At the PET-OMat-S (machine-learned potential) level, KRbCu2F6 (space group Fm-3m) shows a v_L (polycrystal) of 5.083 km s⁻¹, an isotropic aggregate V_S of 2.689 km s⁻¹ and a Debye temperature Θ_D from the average sound velocity of 372.6 K. At the r2SCAN level, Li2CoTiO4 (space group P2/m) shows a highest spin magnetic moment among all atomic sites of 2.611 μ_B. At the LAK level, Ti2CGe MAX phase (space group P63/mmc) (-2.25% uniaxial strain along [0001]) (remark: doubtful: it includes the strain energy of another functional's geometry) shows an E_strain of 11.40 meV atom⁻¹. At the SevenNet-0 (machine-learned potential) level, AgAl (space group P-6m2) (uniaxial strain ∥ [0001]: +2.4%) (remark: without LO-TO splitting) shows a highest-frequency Γ mode without LO–TO splitting of 226 1/cm. At the PBE level, PbSi2S (space group Cm) (4.5 GPa) (remark: doubtful) shows a density of states within about 0.4 eV of the Fermi energy of 0.307 states/eV per atom. At the r2SCAN level, Co6OF11 (space group Amm2) shows a magnetic moment per atom of 0.06 μB/atom. According to PBE, Y2InGa3N6 (space group P31m) has a directionally averaged hole effective mass (harmonic mean) of 3.749 mₑ. According to r2SCAN, HfZr (space group P-6m2) ((0001) plane strained biaxially by +1%) has a density of states within about 0.2 eV of the Fermi energy of 0.746 states/eV per atom, a ⟨v_F⟩ of 3.838 10⁵ m/s, an E_strain of 2.729 meV atom⁻¹ and a mean in-plane stress (negative in compression) of 1.957 GPa. According to PBE+D3(BJ), TiReS2Se2 (space group P3m1) has a highest spin magnetic moment among all atomic sites of 0.367 μ_B. At the PBE+U level, Bi2Ni2Al2O9 (space group Pbam) shows an enthalpy of formation of -2.00 eV atom⁻¹. At the PET-MAD-S 1.6 (machine-learned potential) level, TaSbO5 (space group I4mm) shows a minimum optical phonon frequency ω_min at the Γ point (imaginary modes negative) of -157.4 1/cm. According to r2SCAN, CdSnO3 (space group Pnma) (uniaxial strain ∥ [010]: +0.75%) has a directionally averaged hole effective mass (harmonic mean) of 1.987 mₑ, an E_strain of 0.397 meV atom⁻¹ and a uniaxial stress (tension positive) of 1.655 GPa. According to PBE, LaTaO4 (space group Cmmm) has a G_H of 56.00 GPa and a Young's modulus E in the Hill approximation of 149.6 GPa. At the BLYP level, KBr (space group F-43m) shows a static ε_r of 3.6. When KBr (Fm-3m) is measured, the static permittivity is 4.78 (298 K, at 2 MHz). At the PET-OMat-S+D3(BJ) (machine-learned potential) level, MoSeTe (space group P-6m2) shows a V/N of 21.8 A^3/atom. According to PBE, Al6Ga2P7N (space group Cm) (under +4.5% shear between [001] and [010]) (remark: doubtful: the result may have an error that comes from the set-up or the analysis) has a distance from aluminum to the furthest atom in its first coordination sphere of 2.367 angstrom. At the PBE level, CsAuSe (space group Cmcm) (uniaxial strain ∥ [100]: +3.6%) shows a mean clamped-ion dielectric constant of 4.214 and a mean long-wavelength refractive index of 2.053. At the PBEsol level, tetragonal HfO2 ((100) plane strained biaxially by -2.4%) shows a V/N of 10.5 A^3/atom. In experiments on unstrained HfO2 (P21/c), the volume is 11.53 Å³/atom (diffraction). According to PBEsol, KLaHfO4 (space group P4/nmm) has a ρ_calc of 6.440 g/cm³, an average nearest-neighbor distance of 2.159 angstrom, an a of 3.965 angstrom, a length of lattice vector c of 13.79 angstrom and an avg. NN distance at the Hf site (5 neighbors) of 2.021 angstrom. According to PBEsol, an atomically thin sheet of In2Ga2SSe3 (isotropic in-plane strain of -1.5%) has an average nearest-neighbor distance of 2.444 angstrom, a thickness between the outermost atoms of 5.217 angstrom, a shortest In–neighbor distance in the first coordination shell of 2.543 angstrom and a distance from indium to the furthest atom in its first coordination sphere of 2.635 angstrom. At the PBEsol level, NbMo3C2N2 (space group P3m1) (uniaxial strain ∥ [11-20]: +1.6%) shows an a of 2.893 angstrom, a length of lattice vector c of 11.33 angstrom, a ρ_calc of 8.669 g/cm³, an average nearest-neighbor distance of 2.168 angstrom, a shortest C–neighbor distance in the first coordination shell of 2.145 angstrom and a distance from carbon to the furthest atom in its first coordination sphere of 2.242 angstrom. At the PBE+D3(BJ) level, HfSSe (space group P3m1) shows a G_H of 27.68 GPa, a Young's modulus E in the Hill approximation of 66.93 GPa, a stiffness matrix element C11 of 132.7 GPa, a stiffness matrix element C12 of 25.68 GPa and a stiffness matrix element C13 of 8.79 GPa. According to PBE+U, BaSrCoNiO5 (space group Pmmm) (remark: doubtful: the run may have ended in a false, metastable or unconverged electronic or spin state) has a magnetic moment per atom of 0.55 μB/atom. At the MACE-MPA-0 (machine-learned potential) level, anatase IrO2 (space group I41/amd) shows a V/N of 12.9 A^3/atom. Experiment gives IrO2 (P42/mnm) a volume of 10.68 Å³/atom (diffraction). At the PET-MAD-S 1.6 (machine-learned potential) level, YIn2N3 (space group P-3m1) (remark: without LO-TO splitting) shows a highest-frequency Γ mode without LO–TO splitting of 574 1/cm. According to SevenNet-0 (machine-learned potential), a sheet of TaSSe (+1% biaxial strain in its plane) has an E_strain of 1.962 meV atom⁻¹ and a mean in-plane stress (σ_xx + σ_yy)/2 (negative in compression) of 0.929 N/m. At the LDA level, a sheet of GaS shows a VBM depth below vacuum of 6.31 eV. According to rigid-ion Morse (force field), GeSi3O8 (space group C2/m) ((100) plane strained biaxially by -1%) has an E_strain of 3.286 meV atom⁻¹ and a mean in-plane stress (negative in compression) of -6.165 GPa. At the PBEsol level, BiNbO4 (space group Cmmm) shows a minimum optical phonon frequency ω_min at the Γ point (imaginary modes negative) of -176.4 1/cm. According to WC, Li2CuP (space group Fm-3m) has a density of states within about 0.2 eV of the Fermi energy of 0.292 states/eV per atom and a ⟨v_F⟩ of 5.302 10⁵ m/s. At the PBE0@PBE level, CO2 (space group C2/c) shows a computed band gap of 10.04 eV. At the PBE level, B2 NiAl (space group Pm-3m) (on the lattice of IrAl) shows a stiffness matrix element C12 of 73.74 GPa, a stiffness matrix element C44 of 76.10 GPa, a Voigt-Reuss-Hill Poisson ratio ν_VRH of 0.277, a v_L (polycrystal) of 5.376 km s⁻¹, an isotropic aggregate V_S of 2.987 km s⁻¹ and a Debye temperature Θ_D from the average sound velocity of 414.1 K. When NiAl (Pm-3m) is measured, the Poisson's ratio is 0.31 (single crystal, aggregate average of measured single-crystal constants). When unstrained NiAl (Pm-3m) is measured, the C44 is 112.1 GPa (single crystal). When unstrained NiAl (B2, Pm-3m) is measured, the C12 is 143 GPa (single crystal, 298 K).